Calculations on θ-Fe4Al13 [C2/m] with rVV10 yield an average volume per atom of 14.4 Å³/atom.

Measurements on Bi2Se3 (R-3m) find a volume of 28.38 Å³/atom (diffraction). With PET-MAD (a learned potential that was trained on r2SCAN), at its own relaxed structure and not DFT's, we obtain for rhombohedral Bi$_{2}$Se$_{3}$ an average volume per atom of 29.8 Å³/atom.

As measured, CuAlS2 (I-42d) has a volume of 18.57 Å³/atom (diffraction). Calculations on chalcopyrite CuAlS2 [I-42d] with r2SCAN yield an average volume per atom of 18.3 Å³/atom.

In experiments on Na2ZnGe2Se6 (I4/mcm), the volume is 25.62 Å³/atom (293 K, diffraction). Calculations on Na$_{2}$ZnGe$_{2}$Se$_{6}$ [I4/mcm, No. 140] with r2SCAN yield an average volume per atom of 26.4 Å³/atom.

Measurements on K4Nb2S11 (Pca21) find a volume of 25.87 Å³/atom (293 K, diffraction). Calculations on K$_{4}$Nb$_{2}$S$_{11}$ [Pca2$_{1}$, No. 29] with r2SCAN+D3 yield an average volume per atom of 25.4 Å³/atom.

As measured, MnSn2 (I4/mcm) has a volume of 19.94 Å³/atom (157 K, diffraction). Calculations on MnSn$_{2}$ [I4/mcm, No. 140] with rev-vdW-DF2 yield an average volume per atom of 19.7 Å³/atom.

With r2SCAN, we obtain for ordered In$_{0.5}$Al$_{0.5}$P [I$\bar{4}$2d, No. 122] an average volume per atom of 22.9 Å³/atom.

Measurements on InP (F-43m) find a volume of 25.03 Å³/atom (diffraction). With PBE, we obtain for ZB InP an average volume per atom of 26.4 Å³/atom.

As measured, Ag (Fm-3m) has a volume of 17.05 Å³/atom (293 K, diffraction). Calculations on Ag [Fm-3m] with BEEF-vdW yield an average volume per atom of 18.7 Å³/atom.

Measurements on Bi7O5F11 (C2) find a volume of 14.85 Å³/atom (293 K, diffraction). Calculations on Bi7O5F11 [C2] with optB88-vdW yield an average volume per atom of 15.1 Å³/atom.

Calculations on Pd2ZrSn [Fm-3m] with PBE yield an average volume per atom of 18.3 Å³/atom.

With r2SCANh, we obtain for L12 LiAl$_{3}$ an average volume per atom of 16.0 Å³/atom.

As measured, NbF5 (C2/m) has a volume of 14.72 Å³/atom (diffraction). With BLYP, we obtain for NbF$_{5}$ [C2/m, No. 12] (remark: it relaxed far from the starting structure) an average volume per atom of 72.8 Å³/atom.

Experimentally, Nd3Te4 (I-43d) has a volume of 29.95 Å³/atom (diffraction). With PBE, we obtain for Th3P4-type Nd$_{3}$Te$_{4}$ an average volume per atom of 31.1 Å³/atom.

Measurements on LaOBr (P4/nmm) find a volume of 21.31 Å³/atom (diffraction). With SCAN, we obtain for LaOBr [P4/nmm, No. 129] an average volume per atom of 21.6 Å³/atom.

Experimentally, TaCl4 (C2/m) has a volume of 24.57 Å³/atom (diffraction). With r2SCAN+D4, we obtain for TaCl$_{4}$ [C2/m, No. 12] an average volume per atom of 25.0 Å³/atom.

In experiments on CsSbSe2 (P21/c), the volume is 35.65 Å³/atom (diffraction). Calculations on CsSbSe$_{2}$ [P2$_{1}$/c, No. 14] with HSE06 yield an average volume per atom of 37.5 Å³/atom.

In experiments on GaBr3 (P21/c), the volume is 32.76 Å³/atom (diffraction). With r2SCAN, we obtain for GaBr$_{3}$ [P2$_{1}$/c, No. 14] an average volume per atom of 34.9 Å³/atom.

In the lab, CuMnO2 (C2/m) shows a volume of 11.38 Å³/atom (diffraction). With HSE06, we obtain for monoclinic CuMnO$_{2}$ an average volume per atom of 11.6 Å³/atom.

As measured, ZrRh3 (Pm-3m) has a volume of 14.68 Å³/atom (diffraction). With vdW-DF3-opt2, we obtain for L12 ZrRh$_{3}$ an average volume per atom of 15.2 Å³/atom.

When Cs2W3O9(TeO3) (P63) is measured, the volume is 16.03 Å³/atom (296 K, diffraction). Calculations on Cs2W3O9(TeO3) [P63] with HSE06 yield an average volume per atom of 16.5 Å³/atom.

Calculations on double perovskite AgTlCs2Br6 with rev-vdW-DF2 yield an average volume per atom of 34.4 Å³/atom.

In experiments on Ba2In2Se5 (Pbca), the volume is 30.57 Å³/atom (diffraction). Calculations on Ba$_{2}$In$_{2}$Se$_{5}$ [Pbca, No. 61] with LAK yield an average volume per atom of 33.0 Å³/atom.

With r2SCAN, we obtain for ZrSeS [P3m1, No. 156] an average volume per atom of 25.4 Å³/atom.

Experiment gives MgTi2O5 (Cmcm) a volume of 11.37 Å³/atom (diffraction). Calculations on karrooite (MgTi$_{2}$O$_{5}$) with r2SCAN yield an average volume per atom of 11.3 Å³/atom.

In experiments on CdCl2 (R-3m), the volume is 24.94 Å³/atom (diffraction). Calculations on CdCl2 [R-3m] with r2SCAN yield an average volume per atom of 26.4 Å³/atom.

In experiments on Mn3Sn (P63/mmc), the volume is 15.77 Å³/atom (diffraction). Calculations on Mn3Sn [P63/mmc] with r2SCAN+rVV10 yield an average volume per atom of 16.3 Å³/atom.

Experimentally, Ca2MgSi2O7 (P-421m) has a volume of 12.82 Å³/atom (348 K, diffraction). With optB88-vdW, we obtain for akermanite Ca$_{2}$MgSi$_{2}$O$_{7}$ an average volume per atom of 12.8 Å³/atom.

When Sr2SnSe5 (P21212) is measured, the volume is 26.99 Å³/atom (293 K, diffraction). Calculations on Sr$_{2}$SnSe$_{5}$ [P2$_{1}$2$_{1}$2, No. 18] with AM05 yield an average volume per atom of 26.8 Å³/atom.

Experiment gives AlOCl (Pmmn) a volume of 16.71 Å³/atom (diffraction). Calculations on AlOCl [Pmmn, No. 59] with r2SCAN+rVV10 yield an average volume per atom of 14.7 Å³/atom.

With rev-vdW-DF2, we obtain for CaTaO2N [Pmc21] an average volume per atom of 12.3 Å³/atom.

When Au (Fm-3m) is measured, the volume is 16.88 Å³/atom (293 K, diffraction). Calculations on face-centered cubic Au with PBE yield an average volume per atom of 18.0 Å³/atom.